Calculated properties

At the DFT-r2SCAN level, ScNi2B2 (C2/c) shows a heat of formation of -0.59 eV per atom.

At the MACE-MPA-0 (machine-learned potential) level, MoCo (Pmma) shows a heat of formation of 0.05 eV per atom.

At the MS-B86bl level, Pd3AuZn4 (P4/mmm) (remark: doubtful: it includes the strain energy of another functional's geometry) shows a heat of formation of -0.49 eV per atom.

According to BEEF-vdW, TiPdAuIn (F-43m) has a heat of formation of -0.38 eV per atom.

According to SevenNet-l3i5 (machine-learned potential), RhAg₃Zn₄ (P4/mmm) has a heat of formation of -0.16 eV per atom.

At the optB88-vdW level, PtPbAsO6 (P312) shows a heat of formation of -1.15 eV per atom.

According to LAK, HfSn₂GeO₈ (Imm2) (remark: doubtful: it includes the strain energy of another functional's geometry) has a heat of formation of -2.42 eV per atom.

At the PET-OMAD-S (machine-learned potential) level, PdCu (R-3m) shows a heat of formation of -0.09 eV per atom. In the lab, PdCu (Pm-3m) shows a formation enthalpy of -25.3 kJ/mol.

According to mBEEF, MnPd₅ (Cmmm) has a heat of formation of -0.29 eV per atom.

At the OFR2 level, Ta₂NbSi₂C₅ (P3m1) shows a heat of formation of -0.05 eV per atom.

At the BEEF-vdW level, HgSnAsSb (R3m) shows a heat of formation of 0.09 eV per atom.

At the r²SCAN+D3(BJ) level, Ag₃AsSe₄ (P-43m) (remark: doubtful: it includes the strain energy of another functional's geometry) shows a heat of formation of -0.03 eV per atom.

According to AM05, Hf₃N₄ (C2/m) (remark: doubtful: it includes the strain energy of another functional's geometry) has a heat of formation of -1.93 eV per atom.

According to DFT (LDA), ZrPdNiGe (F-43m) (remark: doubtful: it includes the strain energy of another functional's geometry) has a heat of formation of -0.57 eV per atom.

According to DFT (LDA), BeZnSnSiP4 (I-4) (remark: doubtful: it includes the strain energy of another functional's geometry) has a heat of formation of -0.26 eV per atom.

According to DFT-r2SCAN, Ba₃W₂N₆ (I4/mmm) has a heat of formation of -0.96 eV per atom.